Crystal, Space group, Case, Theory, Remark, Result, experiment
orthorhombic BiSbOSe2, Cmc2_1, -, SevenNet-l3i5 (machine-learned potential), -, volume 24.0 Å³/atom, -
monoclinic Sr2MgI6, C2/m, -, DFT-HSE06, -, mean electron mass 0.38 m_e, -
tetragonal RbCuS, I4/mmm, -, DFT-r2SCAN, -, mean electronic relative permittivity 3.288; long-wavelength refractive index (mean over directions) 1.813; birefringence (extraordinary less ordinary index) -0.215, -
monoclinic Cs2SiS3, C2/m, uniaxial strain ε = -0.75% along [010], DFT-HSE06, -, theoretical band gap 4.04 eV, -
trigonal SrSnSO6, P312, -, SevenNet-l3i5+D3(BJ) (machine-learned potential), -, volume 13.0 Å³/atom, -
orthorhombic Al3P2As, C222, -, DFT-PBEsol, -, bulk modulus 82 GPa, -
orthorhombic platinum digermanide, Pnnm, (001) in-plane biaxial strain of -1%, DFT-r2SCAN, -, volume 17.7 Å³/atom, unstrained PtGe2 (Pnnm): volume = 17.39 Å³/atom (diffraction)
cubic LiYPtSi, F-43m, -, DFT (LDA), -, theoretical smallest direct gap 1.545 eV, -
triclinic Ag2CuSbO4, P1, -, DFT-HSE06, doubtful, theoretical smallest direct gap 0.972 eV, -
tetragonal Cs2MgH4, I4/mmm, (100) in-plane biaxial strain of +2.4%, DFT-r2SCAN, -, lowest optical phonon at the zone centre (negative if imaginary) 59.06 cm⁻¹; mean electronic relative permittivity 3.306; long-wavelength refractive index (mean over directions) 1.818, -
cubic Ba2ZrPtO6, Fm-3m, -, PET-OMat-S (machine-learned potential), -, bulk modulus 157 GPa, -
tetragonal Sc3ZrCu2, P4/mmm, -, DFT-HSE06, -, theoretical band gap 0.00 eV, -